A Sb-on-Al substitution (4-fold site) in sillimanite (Al₂SiO₅) (No. 62) (substitution level 1/8) was studied in DFT-HSE06, where its calculated largest energy gap near the Fermi level equals 4.044 eV and its calculated E_gap (HOMO-LUMO) equals 4.044 eV. When undoped Al2SiO5 (Pnma) is measured, the band gap is 9.1 eV (single crystal, XPS valence edge plus core-level electron energy loss onset).